Computed values

| crystal | symmetry | theory | effective mass of electrons [m_0] | lab value |
|---|---|---|---|---|
| CdTl2SnPo4 | I-42m | r²SCAN+rVV10 | 0.15 | - |
| Cu3TaS4 (copper tantalum sulfide) | Pmn21 | DFT-r2SCAN | 1.90 | - |
| KLiMgCl4 | P21/m | r²SCAN+rVV10 | 0.45 | - |
| OsSi4As4 | P1 | DFT-r2SCAN | 0.45 | - |
| Ba3WO6 (tribarium tungstate) | C2/m | DFT-r2SCAN | 0.81 | - |
| Ca3CdF8 | Pm-3m | DFT-r2SCAN | 0.60 | - |
| NaCdCl3 | R-3 | r²SCAN+rVV10 | 0.43 | - |
| CsLa(SeO3)2 | C2/c | DFT-r2SCAN | 2.60 | - |
| SrCaAsI | R3m | r²SCAN+rVV10 | 0.43 | - |
| MgCr2HfS6 | R3 | DFT-r2SCAN | 1.20 | - |
| TeSe2 | C2 | r²SCAN+rVV10 | 0.16 | - |
| cubic pyrochlore cadmium pyroniobate | - | DFT-r2SCAN | 0.38 | - |
| Ba2CaTe3 | P-3m1 | r²SCAN+rVV10 | 0.38 | - |
| NpO2I | P21/m | r²SCAN+rVV10 | 5.10 | - |
| KGaSi | P-6m2 | DFT-r2SCAN | 0.44 | - |
| groatite (NaCaMn2(HPO4)2(PO4)) | - | r²SCAN+U | 0.50 | - |
| C12H14Br2N2O4Zn | P-1 | r²SCAN+rVV10 | 28.00 | - |
| Li4CoSiO6 | C2 | r²SCAN+U | 14.00 | - |
| FeTiRuO6 | P-31c | r²SCAN+U | 2.40 | - |
| Rb2MnI2Cl4 | I4/mmm | r²SCAN+U+rVV10 | 0.40 | - |
| Ag2CdI4 | I-42m | r²SCAN+rVV10 | 0.28 | - |
| maricite-type sodium iron phosphate | - | r²SCAN+U | 1.20 | - |
| Mn4Ta2O9 | Cc | r²SCAN+U | 5.00 | - |
| Sr3CdBr8 | C222 | r²SCAN+rVV10 | 0.69 | - |
| SrCeAsP | R3m | r²SCAN+rVV10 | 32.00 | - |
| langasite-type BNGS | - | DFT-r2SCAN | 1.50 | - |
| C14H15NO2S | P-1 | r²SCAN+rVV10 | 11.00 | - |
| BaBi2Se4 | Cmcm | r²SCAN+rVV10 | 0.23 | - |
| corundum-type gallium oxide | - | DFT-r2SCAN | 0.26 | Ga2O3 (alpha (corundum, rhombohedral), R-3c): electron mass = 0.297 m_e (film, in the basal plane, infrared ellipsometry) |
| C26H6F10N2 | P-1 | r²SCAN+rVV10 | 7.30 | - |
| ZnFe2F6 | P21/c | r²SCAN+U | 0.54 | - |
| PbMnTeO6 | P312 | r²SCAN+U | 1.80 | - |